crystal  symmetry  expt.  method  remark  result
fluorite-type Al2Cu  Fm-3m  Al2Cu (θ, I4/mcm): density 4.27 g/cm³  DFT-LDA  -  lattice constant a 5.668 Å; density 4.287 g/cm³; average nearest-neighbor distance ⟨dNN⟩ 2.454 Å
Y2Co8GaAl  Cmmm  -  PET-OMat-S (machine-learned potential)  -  cell volume per atom 14.3 Å³/atom
NbMo3Te8  P-6m2  -  r2SCAN meta-GGA  -  density of states within about 0.4 eV of the Fermi energy 0.246 states/eV per atom
YTaO4  I41md  YTaO4 (C2/c): highest zone-centre phonon 825 cm⁻¹ (powder, Raman at room temperature)  SevenNet-0 (machine-learned potential)  without LO-TO splitting  top zone-centre optical mode 777 cm⁻¹
TiO2 (titania)  P42/nmc  TiO2 (anatase, I41/amd): smallest direct gap 3.98 eV (experiment quoted from earlier work)  HSE06 hybrid DFT  -  calculated lowest direct band-gap energy E_dir 4.096 eV
YPd2B2C (yttrium palladium borocarbide)  I4/mmm  a = 3.71 Å  DFT (PBEsol)  -  density 7.489 g/cm³; average nearest-neighbor distance ⟨dNN⟩ 1.916 Å; lattice constant a 3.728 Å; c-axis lattice parameter 10.70 Å; average distance from the Pd site to its 4 nearest neighbors 2.217 Å
HfZr2NbSi4  Pmmm  -  DFT (PBEsol)  doubtful: it includes the strain energy of another functional's geometry  formation enthalpy -0.56 eV/atom
NaLiBr2  P4/mmm  -  DFT-LDA  -  θD from the mean sound velocity 258.7 K